First-principles data

Compound & Space group & Case & Functional & Average volume per atom [A^3/atom] & experiment \\
\hline
tetragonal magnesium tin nitride & I$\bar{4}$2d & - & PET-OMat-S (machine-learned potential) & 14 & - \\
tetragonal Si$_{2}$CGe & P$\bar{4}$m2 & pressurized to 7.5 GPa & r²SCAN+D3(BJ)-ATM & 14 & - \\
orthorhombic SnCa$_{2}$S$_{3}$ & Immm & - & DFT (LDA) & 22 & - \\
rhombohedral LaHI$_{2}$ & R3m & - & rVV10 & 30 & - \\
monoclinic HgAg$_{2}$GeS$_{3}$Te & Cm & +1.5% (001) biaxial strain & optPBE-vdW & 26 & - \\
orthorhombic Cd$_{3}$Mg$_{2}$S$_{5}$ & Imm2 & - & DFT (LDA) & 23 & - \\
rhombohedral TaCaP$_{2}$ & R$\bar{3}$m & - & r²SCAN+SOC & 19 & - \\
cubic zirconium monogermanide & Fm$\bar{3}$m & - & DFT (PBEsol) & 20 & - \\
tetragonal VY$_{2}$AsO$_{8}$ & I$\bar{4}$m2 & - & r²SCAN+D3(BJ)-ATM & 13 & - \\
delafossite YCuO2 & R-3m & +1% biaxial strain in the (11-20) plane & DFT (r2SCAN) & 15 & - \\
tetragonal Al$_{3}$P$_{2}$Sb & P$\bar{4}$m2 & - & r²SCAN+D4 & 23 & - \\
triclinic AlInAu$_{2}$S$_{2}$Se$_{2}$ & P1 & - & DFT (r2SCAN) & 25 & - \\
HfTiAgCu & P4mm & - & DFT (LDA) & 16 & - \\
tetragonal Mg$_{2}$LaBa & P4/mmm & - & DFT (r2SCAN) & 36 & - \\
rhombohedral Ni$_{3}$IrLu$_{2}$ & R$\bar{3}$m & - & vdW-DF-cx & 15 & - \\
cubic Cd$_{3}$MgO$_{4}$ & P$\bar{4}$3m & - & PBEsol+D3 & 15 & - \\
Co2LiSn & Fm-3m & - & r²SCAN+rVV10 & 13 & - \\
rhombohedral lanthanum orthoferrite & - & pressurized to 7.5 GPa & MACE-MPA-0 (machine-learned potential) & 12 & LaFeO3 (Pnma) at ambient pressure: volume = 12.14 Å³/atom (275 K, diffraction) \\
tetragonal PtCoY$_{2}$B & P4/mmm & +1.5% (110) biaxial strain & MACE-MPA-0 (machine-learned potential) & 19 & - \\
orthorhombic GaInO$_{3}$ & Cmc2$_{1}$ & - & r²SCAN+D3(BJ) & 12 & GaInO3 (P63/mmc): volume = 11.42 Å³/atom (diffraction) \\
cubic RhLiNa$_{2}$H$_{6}$ & Fm$\bar{3}$m & - & r²SCAN+D3(BJ)-ATM & 9 & - \\
tetragonal In$_{3}$Na & I4/mmm & - & DFT (PBEsol) & 25 & - \\
fluorite-type stannic oxide & - & - & DFT (PBEsol) & 11 & SnO2 (P42/mnm): volume = 11.97 Å³/atom (diffraction) \\
orthorhombic GaIn$_{3}$P$_{2}$As$_{2}$ & Amm2 & - & DFT (r2SCAN) & 26 & - \\